Computed values

Ti<sub>2</sub>W<sub>2</sub>CN<sub>3</sub> [Pmm2, #25] by PET-OMAD-S (machine-learned potential) → V/N 10 Å³ per atom
InGeSb2 [R-3m] by PET-OMat-S (machine-learned potential) → V/N 27 Å³ per atom
LaSc<sub>2</sub>F<sub>3</sub>At<sub>6</sub> [Cm, #8] by r2SCAN+D3(BJ) → V/N 29 Å³ per atom
Hf<sub>2</sub>Mo [P-3m1, #164] by BEEF-vdW → V/N 20 Å³ per atom
ordered CdS<sub>0.75</sub>Se<sub>0.25</sub> [I4/mmm, #139], uniaxial strain ε = -2% along [100] by HISS → V/N 21 Å³ per atom
Y<sub>2</sub>In<sub>2</sub>S [R-3m, #166], +1% biaxial strain parallel to (0001) by GGA-PBEsol → V/N 26 Å³ per atom
SnSi7 [R3], +1.5% biaxial strain in the (0001) plane by r²SCAN → V/N 20 Å³ per atom
Ba<sub>2</sub>SrO<sub>3</sub> [Immm, #71] by BEEF-vdW → V/N 21 Å³ per atom
Nb<sub>2</sub>AgC [R-3m, #166] by SevenNet-0 (machine-learned potential) → V/N 16 Å³ per atom
In2PAs [R-3m] by GGA-PBEsol → V/N 27 Å³ per atom
ordered Mg<sub>0.5</sub>Zn<sub>0.5</sub>S [P3m1, #156], uniaxial strain ε = +1% along [1-100] by PBEsol+U → V/N 21 Å³ per atom
Cd<sub>2</sub>HgZnS<sub>4</sub> [R3m, #160], uniaxial strain ε = +3% along [1-100] by vdW-DF-C09 → V/N 24 Å³ per atom
Sr<sub>2</sub>Ru<sub>4</sub>Ge<sub>2</sub>AsP [Amm2, #38], -1% biaxial strain parallel to (100) by r²SCAN → V/N 19 Å³ per atom
CsO [Cmce], +1.5% uniaxial strain along [010] by GAM → V/N 28 Å³ per atom [measured: unstrained CsO (Immm): volume = 26.11 Å³/atom (diffraction)]
CaMgO<sub>2</sub> [Pmmn, #59], +1.6% biaxial strain parallel to (001) by r2SCAN+D3(BJ)-ATM → V/N 12 Å³ per atom
SrAl2P2 [P63/mmc] by DFT-LDA → V/N 22 Å³ per atom
wurtzite BeO [P6<sub>3</sub>mc, #186], uniaxial strain ε = -1% along [1-100] by r²SCAN → V/N 7 Å³ per atom [measured: unstrained BeO (P63mc): volume = 6.90 Å³/atom (diffraction)]
TiHfNiAu [P4mm, #99] by DFT-LDA → V/N 15 Å³ per atom
La<sub>3</sub>CuAl<sub>3</sub>Ge<sub>2</sub> [P-62m, #189] by r²SCAN → V/N 23 Å³ per atom
Cd2SSe [I41/amd], -0.75% biaxial strain in the (001) plane by r²SCAN → V/N 21 Å³ per atom
ordered BaS<sub>0.5</sub>Se<sub>0.5</sub> [R-3m, #166] by GGA-PBEsol → V/N 33 Å³ per atom
Mg<sub>2</sub>Cd<sub>3</sub>S<sub>4</sub>Se [Imm2, #44], +0.75% biaxial strain parallel to (001) by r²SCAN → V/N 25 Å³ per atom
AlInGa2S4Se2 [P1] by HSE → V/N 24 Å³ per atom
InSbS [P2<sub>1</sub>/m, #11] by vdW-DF2 → V/N 32 Å³ per atom